DFT results

compound  space group  system  theory  average volume per atom [Å^3/atom]  experiment
AlInO3  R3c  at 5 GPa  MACE-MPA-0 (machine-learned potential)  10  -
orthorhombic cadmium metastannate  -  -  DFT-PBEsol  12  -
diiridium phosphide  Fm-3m  -  DFT-PBEsol  14  volume = 14.19 Å³/atom (diffraction)
Fe3CoB4  Pm  [010] axis strained uniaxially by -3%  PET-OMat-S (machine-learned potential)  8  -